Simulation summary

Within optB86b-vdW+U, KNaCr2Se4 (#12) (↑↓↑↓ spin stacking of (010) planes) (remark: doubtful: it includes the strain energy of another functional's geometry) is found to have an energy relative to the FM-initialized state of 68.41 meV per Cr atom.
Within HSE06@PBE, MgCd2S3 (#186) (ε_biax = -1% in the (10-10) plane) is found to have a calculated E_gap of 2.50 eV.
Within PBE, PbSn3S4 (R-3m) (at 1.5 GPa) is found to have a relative volume change of -2.618 %.
A sheet of VSnSe4 (on the lattice of TaSnSe4) was studied in LDA, where its nearest-neighbor distance averaged over all atoms equals 2.512 Å, its thickness excluding van der Waals radii equals 3.011 Å and its average V-site bond length (6 nearest neighbors) equals 2.484 Å.
Within optB88-vdW, VMoN2 (#187) is found to have a calculated E_gap of 0.00 eV.
BaTiO3 (#221) (in the unit cell of SrTiO3) was studied in GW (G0W0 from LDA), where its calculated lowest direct band-gap energy E_dir equals 3.400 eV. Experiment gives unstrained BaTiO3 (Pm-3m) a band gap of 3.41 eV (thermal gap from high-temperature equilibrium conductivity (above 600 C), conductivity minimum vs PO2).
Within rev-vdW-DF2, hexagonal BN (at a pressure of 3 GPa) is found to have a Voigt–Reuss–Hill shear modulus of 103.7 GPa, a Young's modulus E in the Hill approximation of 256.9 GPa, a second-order elastic constant C11 of 950.8 GPa, a second-order elastic constant C12 of 224.3 GPa and a second-order elastic constant C13 of -1.38 GPa. Experiment gives BN (cubic (c-BN), F-43m) at ambient pressure a shear modulus of 405 GPa. Experiment gives BN (hexagonal layered, P63/mmc) at ambient pressure a C11 of 811 GPa (inelastic x-ray scattering). Experiment gives BN (hexagonal, P63/mmc) at ambient pressure a C12 of 150 GPa. Experiment gives BN (α, P63/mmc) at ambient pressure a Young's modulus of 84.83 GPa (ceramic, 298 K, hot-pressed, parallel to pressing direction).
Within PBE, SnGeAs2 (#156) (remark: doubtful: it includes the strain energy of another functional's geometry) is found to have a formation enthalpy of 0.03 eV atom⁻¹.
NaLaTi2O6 (#225) was studied in r2SCAN, where its crystal density equals 5.046 g cm⁻³, its nearest-neighbor distance averaged over all atoms equals 2.098 Å, its lattice parameter a equals 7.750 Å and its average Ti-site bond length (6 nearest neighbors) equals 1.937 Å.
Within PBEsol, Ca2HgSb (#225) (ε_biax = +1% in the (111) plane) (remark: doubtful) is found to have a ΔE vs. the undeformed cell of 1.097 meV atom⁻¹.
Within r²SCAN+SOC, WC (Fm-3m) (on the lattice of TaC) is found to have a density of states within about 0.2 eV of the Fermi energy of 0.579 states/eV per atom.
Within MS2, TiS2 (P-3m1) (remark: doubtful) is found to have a density of states within about 0.2 eV of the Fermi energy of 0.093 states/eV per atom.